| compound | symmetry | case | functional | remark | cell volume per atom [A^3/atom] | experimental value |
|---|---|---|---|---|---|---|
| Ge2SiC | P-4m2 | at 3 gigapascals | SOGGA11 | - | 15.8 | - |
| ZrNbRuC | P-6m2 | - | DFT (LDA) | - | 13.9 | - |
| LiSrCuF6 | P312 | - | DFT (LDA) | - | 12.3 | - |
| WZn7 | Fm-3m | - | PET-OMat-S (machine-learned potential) | - | 14.9 | - |
| Rb2PBr5 | I4mm | - | DFT-PBEsol | - | 34.4 | - |
| ordered Al0.5Ga0.5Se | Cm | - | PET-OMat-S+D3(BJ) (machine-learned potential) | - | 24.7 | - |
| NbV3Au4 | I4/mmm | - | DFT-PBEsol | doubtful | 15.6 | - |
| SrIrNi | Imma | - | DFT-r2SCAN | - | 17.8 | - |
| Al2Ga2P3As | P3m1 | - | DFT (LDA) | - | 20.4 | - |
| LiIBr2 | C2/m | - | AM05 | - | 32.5 | - |
| V3PtS3Se5 | P3m1 | - | vdW-DF2 | - | 22.7 | - |
| Ba2Au | P-3m1 | - | DFT-HSE06 | - | 51.6 | - |
| CaCu2SiSe4 | I-42m | - | DFT-r2SCAN | - | 23.1 | - |
| MgSc2In | P4/mmm | - | DFT-HSE06 | - | 22.5 | - |
| EuGe2-type BaSi2 | - | (10-10) biaxial strain, ε = +0.75% | DFT-PBEsol | - | 24.6 | unstrained BaSi2 (P-3m1): volume 25.20 Å³/atom (diffraction) |
| Ta2Si | I4/mcm | - | rSCAN | - | 16.0 | - |
| Ca2Al3 | Immm | - | DFT-PBEsol | - | 24.0 | - |
| Y10ZnIn | I4/mmm | - | r2SCAN+rVV10 | - | 30.3 | - |
| NaBaP | P4/nmm | - | DFT-PBEsol | - | 27.6 | NaBaP (P-62m): volume 28.37 Å³/atom (diffraction) |
| LaCuO3 | R-3c | - | SevenNet-l3i5 (machine-learned potential) | - | 11.8 | volume 11.54 Å³/atom (diffraction) |
| BaCu2SiTe3Se | Cm | - | DFT-PBEsol | - | 26.6 | - |
| TiTaCu | P4/nmm | - | rVV10 | - | 15.9 | - |
| Rh4Sn3Pb5 | P-43m | - | DFT-HSE06 | - | 22.7 | - |
| ScHfSnN | P-6m2 | - | DFT-PBEsol | - | 16.3 | - |